Computed values

Cd2Ca6N (Fm-3m, no. 225) (+0.5% biaxial strain in the (111) plane) was studied in DFT-r2SCAN, where its lattice constant a equals 10.12 Å, its density equals 3.068 g/cm³, its mean distance to the nearest neighbour equals 2.664 Å, its shortest distance from Ca to its first shell of neighbours equals 2.405 Å, its longest distance from Ca to its first shell of neighbours equals 2.405 Å and its strain normal to the (111) plane equals -0.251 %.
BaSrO4 (C2/m) was studied in DFT-PBEsol, where its lattice constant a equals 6.542 Å, its lattice constant b equals 5.133 Å, its density equals 5.183 g/cm³, its mean distance to the nearest neighbour equals 1.840 Å and its β of the conventional cell equals 91.78 °.
Within r2SCAN+rVV10, ZrHf4Se8Te2 (P3m1, no. 156) is found to have a lattice constant a of 3.797 Å, a lattice constant c of 31.68 Å, a density of 7.104 g/cm³ and a mean distance to the nearest neighbour of 2.700 Å.
Within DFT-HSE06, ordered CdS0.5Te0.5 (R3m, no. 160) (R3m order with 50% unlike pairs) is found to have a lattice constant a of 4.396 Å, a lattice constant c of 43.31 Å, a density of 5.285 g/cm³ and a mean distance to the nearest neighbour of 2.626 Å.
Within DFT-HSE06, La4N2O3 (C2/m, no. 12) (+1.6% biaxial strain in the (001) plane) is found to have a lattice constant a of 12.38 Å, a lattice constant b of 3.742 Å, a lattice constant c of 9.313 Å, a density of 5.971 g/cm³, a mean distance to the nearest neighbour of 2.405 Å and a shortest distance from N to its first shell of neighbours of 2.330 Å.
BaNa2SiSe4 (I-42m, no. 121) was studied in DFT-HSE06, where its lattice constant a equals 7.446 Å, its lattice constant c equals 8.151 Å, its density equals 3.875 g/cm³ and its mean distance to the nearest neighbour equals 2.554 Å.
PbAgSeF (P4/nmm, no. 129) (+1% biaxial strain in the (001) plane) was studied in DFT-HSE06, where its lattice constant a equals 4.188 Å, its lattice constant c equals 9.374 Å, its density equals 8.344 g/cm³, its mean distance to the nearest neighbour equals 2.671 Å, its shortest distance from F to its first shell of neighbours equals 2.562 Å and its longest distance from F to its first shell of neighbours equals 2.562 Å.
CaMgMo2N6 (P1) (-2% biaxial strain in the (010) plane) was studied in DFT-r2SCAN, where its lattice constant a equals 3.632 Å, its lattice constant b equals 5.427 Å, its lattice constant c equals 7.279 Å, its density equals 4.132 g/cm³, its mean distance to the nearest neighbour equals 1.818 Å and its shortest distance from Ca to its first shell of neighbours equals 2.388 Å.
Within HSE06+D3, thiourea (CH4N2S) (Pnma, no. 62) (at 8 GPa) is found to have a lattice constant a of 6.355 Å, a lattice constant b of 7.797 Å, a lattice constant c of 5.164 Å, a density of 1.976 g/cm³, a mean distance to the nearest neighbour of 1.135 Å and a shortest distance from C to its first shell of neighbours of 1.320 Å. When CH4N2S (Pnma) is measured, a = 7.657, b = 8.588, c = 5.485 Å (diffraction, on the paper's own axes).
Hf3C2Sb (P63/mmc, no. 194) (-1.5% biaxial strain in the (0001) plane) was studied in DFT-r2SCAN, where its lattice constant a equals 3.311 Å, its lattice constant c equals 19.33 Å, its density equals 12.33 g/cm³, its mean distance to the nearest neighbour equals 2.380 Å, its shortest distance from Hf to its first shell of neighbours equals 2.234 Å and its longest distance from Hf to its first shell of neighbours equals 2.353 Å.
Within DFT-PBEsol, V2CdO4 (Cmcm, no. 63) (remark: not the ground state; doubtful) is found to have a lattice constant a of 3.082 Å, a lattice constant b of 9.147 Å and a lattice constant c of 9.862 Å.
Within HSE06+D3, C4H12Si (Pnma, no. 62) is found to have a lattice constant a of 12.80 Å, a lattice constant b of 7.996 Å, a lattice constant c of 6.186 Å, a density of 0.926 g/cm³, a mean distance to the nearest neighbour of 1.138 Å and a shortest distance from C to its first shell of neighbours of 1.092 Å. Measurements on it find a = 13.131, b = 8.198, c = 6.329 Å (single crystal, 100 K, single-crystal X-ray diffraction, on the paper's own axes).